{"compound": "vacancy-ordered double perovskite Cl6Rb2Zr", "method": "DFT-HSE06", "computed VBM–CBM gap [eV]": 4.84}
{"compound": "chalcopyrite AlCuS2", "space_group": "I-42d", "method": "DD-r2SCANH with spin-orbit coupling", "computed VBM–CBM gap [eV]": 3.47, "measured": "band gap 3.5 eV (chalcopyrite, 298 K)"}
{"compound": "AgGa2ITe3", "space_group": "Cm", "method": "DFT-HSE06", "computed VBM–CBM gap [eV]": 1.33}
{"compound": "Ba2ClP", "space_group": "R-3m", "method": "r2SCAN+rVV10", "computed VBM–CBM gap [eV]": 1.33}
{"compound": "chalcopyrite MgN2Si", "method": "DD-r2SCANH", "computed VBM–CBM gap [eV]": 5.78, "measured": "MgN2Si (wurtzite-type superstructure, orthorhombic, Pna21): band gap 5.6 eV (powder, X-ray absorption and emission spectroscopy)"}
{"compound": "Ba2BiI", "space_group": "R-3m", "method": "DFT-HSE06", "computed VBM–CBM gap [eV]": 1.36}
{"compound": "Rb2TiBr6", "space_group": "Fm-3m", "method": "DFT-HSE06", "computed VBM–CBM gap [eV]": 2.60}
{"compound": "BrCa2Sb", "space_group": "R-3m", "method": "r2SCAN+rVV10", "computed VBM–CBM gap [eV]": 1.31}
{"compound": "GeS4Zn2", "space_group": "I-42m", "method": "DD-RSH-CAM with spin-orbit coupling", "computed VBM–CBM gap [eV]": 4.26}
{"compound": "ISbSr2", "space_group": "R-3m", "method": "r2SCAN+rVV10", "computed VBM–CBM gap [eV]": 1.39}